At the HSE level, Hf3Rh4In (C2/m) shows a density of states within about 0.4 eV of the Fermi energy of 0.493 states/eV per atom. According to BLYP, Ir_Al in CsCl-type FeAl (substitution level 1/16) has a density of states within about 0.4 eV of the Fermi energy of 1.122 states/eV per atom, a spin polarization near EF of -46.54 %, a total spin moment per cell of 10.18 μ_B and a maximum site-projected spin moment of 0.732 μ_B. At the r²SCAN level, Na2Fe2OSe2 (I4/mmm) shows a density of states within about 0.4 eV of the Fermi energy of 0.298 states/eV per atom, a spin polarization near EF of -78.99 % and a maximum site-projected spin moment of 3.511 μ_B. As measured, it has an ordered moment of 3 μB (powder, for Fe, 57Fe Mössbauer hyperfine field extrapolated to 0 K). According to GGA-PBEsol, As substituting for Se in MnNi3Se4 (P-43m) (1 in 16) (remark: doubtful: the average over energy may be far from the value at the Fermi level itself, and can even change the other way) has a density of states within about 0.4 eV of the Fermi energy of 0.668 states/eV per atom.